Simulation summary

| crystal | symmetry | system | experimental value | theory | remark | result |
|---|---|---|---|---|---|---|
| Ni2GeS4 | Fd-3m | - | - | HSE06 hybrid DFT | doubtful: the run may have ended in a false, metastable or unconverged electronic or spin state | energy of formation -0.22 eV/atom |
| TaCo4Ge6 | I-42m | - | - | PET-OMat-S (machine-learned potential) | - | energy of formation -0.13 eV/atom |
| LiAlSiGeO6 | P2 | - | - | PBE0 | - | computed band gap 7.03 eV |
| CaPb2Te3 | P-3m1 | - | - | DFT-LDA | - | hole mass (harmonic mean over directions) 0.198 m_e |
| FeCo5Ge3 | P6_3/mcm | - | - | DFT (PBEsol) | - | lattice constant a 6.898 Å; lattice constant c 4.966 Å; density 9.225 g/cm³; mean distance to the nearest neighbour 2.351 Å |
| Cd2Mg4S5Se | P3m1 | +1.5% shear strain between [11-20] and [0001] | - | r2SCAN meta-GGA | - | hole mass (harmonic mean over directions) 0.506 m_e; energy relative to the unstrained cell 0.279 meV/atom; shear stress 0.248 GPa |
| NbS2 | P63/mmc | -1% uniaxial strain along [11-20] | - | rVV10 | - | density of states within about 0.4 eV of the Fermi level 0.608 states/eV per atom; energy relative to the unstrained cell 0.830 meV/atom; uniaxial stress, positive in tension -1.501 GPa |
| BiSBr (bismuth sulfide bromide) | Pnma | on the lattice of BiSI | BiSBr (Pnma): smallest direct gap = 2.03 eV (film, photothermal deflection spectroscopy) | r²SCAN+D3(BJ) | - | computed smallest direct gap 2.325 eV |
| Li2CaMgF6 | R3 | - | - | DFT (PBEsol) | - | bulk modulus 56 GPa |
| La2Rh4CoBi3 | P-4m2 | - | - | DFT (PBEsol) | - | net moment 0.22 μB/atom |
| Ca2MnBiO6 | C2/m | - | - | MACE-MPA-0 (machine-learned potential) | - | lowest optical phonon at the zone centre (negative if imaginary) -59.91 cm⁻¹ |
| TaPtSi | Pnma | +0.75% biaxial strain in the (001) plane | - | TASK | - | computed band gap 0.00 eV |
| Si4AsN3O2 | Cc | P1 order with 31% unlike pairs | - | DFT-LDA | doubtful: it includes the strain energy of another functional's geometry | energy of formation -1.51 eV/atom |
| SrPbGe2O6 | Fm-3m | - | - | r2SCAN meta-GGA | - | energy of formation -2.00 eV/atom |
| Ti3VO8 | Immm | - | - | HSE06 hybrid DFT | - | largest spin moment on one atom 0.863 μB |
| C34H44 | P-1 | at 1.5 GPa | - | HSE06+D3 | - | computed band gap 2.10 eV |
| C8H10Se4 | P2_1 | - | - | PBE0 | - | computed band gap 3.10 eV |
| C9H4Cl3IO | P-1 | at 3 GPa | - | r²SCAN+D3(BJ)-ATM | - | computed smallest direct gap 3.481 eV |
| Zn4HgS4Te | Cm | - | - | r2SCAN meta-GGA | - | density 5.364 g/cm³; mean distance to the nearest neighbour 2.397 Å; lattice constant a 13.23 Å; lattice constant b 3.960 Å; lattice constant c 9.810 Å; β of the conventional cell 120.2 ° |
| CrMo2O8 | P-3m1 | on the lattice of WMo2O8 | - | r²SCAN+rVV10 | - | net moment 0.18 μB/atom |
| ReNiSn | P-43m | at 10 GPa | - | r2SCAN meta-GGA | - | net moment 0.17 μB/atom |
| Hf3Ru4Zn | R-3m | +3% biaxial strain in the (0001) plane, other dimensions held | - | HSE06 hybrid DFT | - | density of states within about 0.2 eV of the Fermi level 0.371 states/eV per atom; energy relative to the unstrained cell 39.30 meV/atom; mean in-plane stress, positive in tension 12.32 GPa |
| RuO4 (ruthenium(VIII) oxide) | C2/c | - | - | r²SCAN+D3(BJ) | - | volume 14.5 Å³/atom |
| Ti2Ta5 | I4/mmm | -2.4% biaxial strain in the (100) plane | - | SG4 | - | density of states within about 0.2 eV of the Fermi level 1.640 states/eV per atom; energy relative to the unstrained cell 13.49 meV/atom; mean in-plane stress, positive in tension -4.616 GPa |
| BiVF6 | R-3 | - | - | LAK | - | net moment 0.25 μB/atom |
| In2ScPd3 | P4/mmm | - | - | DFT (PBEsol) | - | density of states within about 0.2 eV of the Fermi level 0.454 states/eV per atom; shear modulus (Hill average) 41.91 GPa; Young's modulus (Hill average) 113.7 GPa; elastic constant C11 162.2 GPa; elastic constant C12 121.1 GPa; elastic constant C13 113.6 GPa |
| CdMnSi | P4/nmm | - | - | PBEsol+SOC | not the ground state | computed band gap 0.00 eV |
| L21 FeCo2Ga | - | - | volume = 11.80 Å³/atom (diffraction) | HSE06 hybrid DFT | - | volume 12.0 Å³/atom |
| rock-salt TiC | Fm-3m | -1% uniaxial strain along [110] | - | DFT (PBEsol) | - | density of states within about 0.2 eV of the Fermi level 0.149 states/eV per atom; energy relative to the unstrained cell 1.365 meV/atom; uniaxial stress, positive in tension -4.426 GPa; mean Fermi velocity 5.538 10⁵ m/s |
| SrB2PtO6 | R-3 | - | - | DFT (PBEsol) | - | hole mass (harmonic mean over directions) 2.077 m_e; shear modulus (Hill average) 46.47 GPa; Young's modulus (Hill average) 124.2 GPa; elastic constant C11 243.2 GPa; elastic constant C12 103.1 GPa |
| ZnMnPd6 | P4/mmm | - | - | optPBE-vdW | - | net moment 0.53 μB/atom |
| Ba2OHI | P1 | - | - | HSE06 hybrid DFT | - | computed band gap 3.59 eV |